DFT results

* Ba2TiSnO6 in Fm-3m: PBEsol mean atomic volume 13 A^3/atom
* Ga2AlN3 in P3m1: rVV10 calculated band gap 2.0 eV [experiment: Ga2AlN3 (alloy, P63mc): band gap = 4.09 eV (film, photoluminescence peak)]
* WTiV2O8 in P2/m, +3% uniaxial strain along [001]: MACE-MPA-0 (machine-learned potential) mean atomic volume 11 A^3/atom
* Cd5ZnSSe5 in Cm, +1.2% uniaxial strain along [010]: PBE harmonic average of the effective mass of holes over crystal directions 0.178 m₀, strain energy per atom 0.497 meV atom⁻¹, uniaxial stress (+ tensile, − compressive) 0.551 GPa
* HgIn in R-3m: PBEsol electronic DOS in a window of about ±0.2 eV centered on the Fermi energy 0.396 states/eV per atom, mean magnitude of the group velocity on the Fermi surface 12.84 10⁵ m/s, direction-averaged ωp 9.316 eV, in-plane Drude plasma frequency 9.255 eV, c-axis unscreened plasma energy 9.438 eV, bulk resistivity × MFP, directional mean 8.284 10⁻¹⁶ Ω m²
* rutile iridium oxide, +1.5% (001) biaxial strain, out-of-plane dimension fixed: vdW-DF-C09 calculated band gap 0.0 eV [experiment: unstrained IrO2 (rutile, P42/mnm): band gap = 0 eV (metallic, no gap)]
* MoReS2Se2, free-standing 2D crystal: WC electronic DOS in a window of about ±0.2 eV centered on the Fermi energy 0.514 states/eV per atom
* B2 AlCo in Pm-3m: SCAN calculated band gap 0.0 eV [experiment: band gap = 0 eV (metallic, no gap)]
* Hg2V2OF6 in I41/amd: PBE+U unit-cell parameter a 7.717 Å, lattice parameter c 10.94 Å
* Ti2CuAl in P4/mmm, +1.8% shear, axes [001] and [110]: r2SCAN electronic DOS in a window of about ±0.2 eV centered on the Fermi energy 0.934 states/eV per atom, strain energy per atom 1.587 meV atom⁻¹, shear stress τ 1.819 GPa
* ScInGaN3 in C2/m: PET-OMat-S (machine-learned potential) mean atomic volume 12 A^3/atom
* α-tin monoxide in P4/nmm: optB88-vdW mean atomic volume 20 A^3/atom [experiment: volume = 18.13 Å³/atom (296 K, diffraction)]
* ordered LiTa0.5Nb0.5O3 in R3, -2% [0001] uniaxial strain: optB88-vdW strain energy per atom 2.727 meV atom⁻¹, uniaxial stress (+ tensile, − compressive) -4.029 GPa
* GeS (germanium monosulfide), free-standing 2D crystal, at the lattice parameters of GeSe: WC harmonic average of the effective mass of holes over crystal directions 1.117 m₀
* VOF3 (vanadium oxytrifluoride) in P4_1: PBE+D3(BJ) ρ_calc 3.209 g/cm³, avg. NN distance rNN 1.729 Å, unit-cell parameter a 5.306 Å, lattice parameter c 9.113 Å, smallest separation between any vanadium atom and another atom 1.567 Å [experiment: VOF3 (phase not stated): density = 2.459 g/cm³ (293 K, pycnometry)]
* Fe4C2AsCl in P-6m2: SevenNet-0 (machine-learned potential) mean atomic volume 12 A^3/atom
* SnSeTe in P3m1, at the lattice parameters of PtSeTe: rSCAN electronic DOS in a window of about ±0.2 eV centered on the Fermi energy 0.348 states/eV per atom, mean magnitude of the group velocity on the Fermi surface 9.445 10⁵ m/s
* Hg3SeTe2 in P-3m1: AM05 ΔEf -0.2 eV per atom
* ThNi2Ge2 in I4/mmm, +0.75% (001) biaxial strain: r2SCAN lowest ω_opt(Γ) (< 0 if imaginary) 28.00 cm⁻¹
* Ge2SiN4 in Pm: PBEsol mean atomic volume 12 A^3/atom
* AlN (aluminum nitride), +2.25% shear, axes [0001] and [1-100]: PBEsol low-frequency dielectric constant 9 [experiment: unstrained AlN (P63mc): static permittivity = 8.9]
* 2H-silver gallium oxide in P6_3/mmc: GW (G₀W₀@PBE) calculated band gap 1.7 eV [experiment: AgGaO2 (α, R-3m): band gap = 2.4 eV]
* TaTi3Se8 in P-3m1: r²SCAN+rVV10 calculated band gap 0.0 eV
* Fe2MnNiB4 in Pm: MACE-MPA-0 (machine-learned potential) ΔEf -0.4 eV per atom